Computed values

hexagonal LiO (P63/mmc, no. 194) / DFT (PBEsol) (remark: without LO-TO splitting) / top optical phonon: 825 cm-1; vs measured: highest zone-centre phonon 788 cm⁻¹ (powder, Raman)
KAl2BiO6 (R3), at 8 GPa / r2SCAN meta-GGA (remark: without LO-TO splitting) / top optical phonon: 793 cm-1